Compound & Symmetry & Case & Theory & Remark & Result & experimental value \\
\hline
V$_{2}$Nb$_{3}$Ta$_{2}$C$_{7}$ & R3m & -3% uniaxial strain parallel to [0001] & PET-OMat-S (machine-learned potential) & - & V/N 11 Å³ per atom & - \\
HfSi4C3Ge2 & I-4m2 & - & MACE-MPA-0 (machine-learned potential) & without LO-TO splitting & ω$_{max}$(Γ) 625 cm⁻¹ & - \\
w-BN & P63mc & - & revPBE+D3(BJ) & without LO-TO splitting & ω$_{max}$(Γ) 1134 cm⁻¹ & BN (hexagonal layered (h-BN), P63/mmc): highest zone-centre phonon 1365 cm⁻¹ (powder, Raman spectroscopy) \\
SnCd$_{6}$SeTe$_{6}$ & Cm & at the lattice parameters of SnGe$_{6}$SeTe$_{6}$ & PBE & - & DOS near E$_{F}$ (about ±0.4 eV) 0.197 states/eV per atom & - \\
AlSc$_{2}$N$_{3}$ & P-3m1 & - & PBEsol & - & isotropic shear modulus μ (Hill approximation) 157.5 GPa; Young's modulus (Voigt–Reuss–Hill average) 383.1 GPa; C11 451.6 GPa; C12 124.8 GPa; C13 97.48 GPa & - \\
Al2YLuO6 & P4/mmm & - & r2SCAN+rVV10 & - & calculated energy gap 3.5 eV & - \\
hafnium nitride iodide (HfNI) & - & freestanding sheet, both in-plane lattice constants changed by -2% & optB88-vdW & - & calculated energy gap 0.8 eV & - \\
L10 NiFe & P4/mmm & - & PBE & - & DOS near E$_{F}$ (about ±0.2 eV) 0.636 states/eV per atom; average band velocity magnitude at E$_{F}$ 4.658 10⁵ m/s; spin polarization P close to the Fermi level -45.52 %; highest spin moment of any atom 2.630 Bohr magnetons; free-carrier plasma energy averaged over all directions 6.341 eV; ab-plane unscreened plasma frequency 6.413 eV & Fe0.5Ni0.5 (alloy, Fm-3m): ordered moment 2.54 μB (single crystal, for Fe, 300 K, disordered, neutron scattering) \\
ordered InGa$_{0.5}$Al$_{0.5}$O$_{3}$ & R3 & +1.5% (11-20) biaxial strain, out-of-plane dimension fixed & PBEsol & - & average nearest-neighbor distance 1.994 Å; smallest first-neighbour distance of aluminum 1.941 Å; longest Al–neighbour distance in the first coordination sphere 1.991 Å & - \\
ReMo2TaS8 & P-6m2 & - & PBE+D3(BJ) & - & formation energy -0.9 eV/atom & - \\
Ba2SnTiO6 & P4/mmm & -0.5% uniaxial strain along [100] & PET-OMat-S (machine-learned potential) & - & strain energy E$_{s}$ 0.232 meV per atom; σ (uniaxial, tension positive) -1.074 GPa & - \\
GaAl$_{2}$P$_{2}$Sb & P3m1 & - & MACE-MPA-0 (machine-learned potential) & - & formation energy -0.3 eV/atom & - \\